Computed values

Task: estimate the r2SCAN0 result for NdPt2 in Fd-3m.
Answer: volume per atom 19.1 Å³ per atom
Experimentally, it has a volume of 18.98 Å³/atom (diffraction).

Task: estimate the r2SCAN+D3 result for orthorhombic Mg₁₀Si₃O₁₄(OH)₄ in #34.
Answer: volume per atom 8.8 Å³ per atom
Experiment gives Mg10Si3O14(OH)4 (Pnn2) a volume of 8.94 Å³/atom (diffraction).

Q: What does DFT (PBEsol) give for chalcostibite copper antimony disulfide in #62?
A: The volume per atom is 20.0 Å³ per atom.
Experiment gives it a volume of 20.70 Å³/atom (diffraction).

Task: estimate the PBE+D3 result for monoclinic BaTe₄O₉ in #15.
Answer: volume per atom 16.9 Å³ per atom
As measured, BaTe4O9 (C2/c) has a volume of 16.88 Å³/atom (293 K, diffraction).